Q: What does r2SCAN give for SmSb2Te in Cmcm?
A: The atomic volume is 30.6 Å3/atom.

Task: estimate the r2SCAN result for ReO3-type CaHfF<sub>6</sub>.
Answer: atomic volume 19.2 Å3/atom

In experiments on TaTe2 (C2/m), the volume is 26.32 Å³/atom (diffraction).
Q: What does r2SCAN+rVV10 give for tantalum ditelluride in R3m, #160?
A: The atomic volume is 27.4 Å3/atom.

Task: estimate the r2SCAN result for Ba2ThHfO6 in Fm-3m.
Answer: atomic volume 16.7 Å3/atom

Q: What does PBE give for RbIF6 in R-3m?
A: The atomic volume is 20.9 Å3/atom.

When MgAuGa (P-62m) is measured, the volume is 17.62 Å³/atom (296 K, diffraction).
Q: What does PBE give for MgAuGa in P6<sub>3</sub>/mmc, #194?
A: The atomic volume is 18.4 Å3/atom.

Q: What does optB86b-vdW give for PaAg<sub>2</sub> in R-3m, #166?
A: The atomic volume is 20.4 Å3/atom.

Q: What does r2SCAN give for Li<sub>2</sub>FeO<sub>2</sub> in R-3m, #166?
A: The atomic volume is 10.8 Å3/atom.

Q: What does r2SCAN+rVV10 give for AgScP<sub>2</sub>Se<sub>6</sub> in P-31c, #163?
A: The atomic volume is 24.3 Å3/atom.

Experimentally, KNbO3 (P4mm) has a volume of 12.98 Å³/atom (diffraction).
Task: estimate the r2SCANh result for rhombohedral potassium niobium oxide.
Answer: atomic volume 12.9 Å3/atom

Experiment gives ZrAs2 (Pnma) a volume of 18.87 Å³/atom (diffraction).
Q: What does r2SCAN give for zirconium diarsenide in Pnma, #62?
A: The atomic volume is 19.2 Å3/atom.

Q: What does r2SCAN+U+rVV10 give for Fe<sub>3</sub>Cl<sub>7</sub> in P1, #1?
A: The atomic volume is 22.3 Å3/atom.

Task: estimate the r2SCAN result for AgVF7 in C2/c.
Answer: atomic volume 16.2 Å3/atom

Task: estimate the HSE06 result for TiV(BO<sub>3</sub>)<sub>2</sub> in R-3, #148.
Answer: atomic volume 9.3 Å3/atom

Task: estimate the r2SCANh result for Y<sub>2</sub>TiWO<sub>8</sub> in I-4, #82.
Answer: atomic volume 12.1 Å3/atom

Q: What does PBE0 give for MgThF6 in Fm-3m?
A: The atomic volume is 18.8 Å3/atom.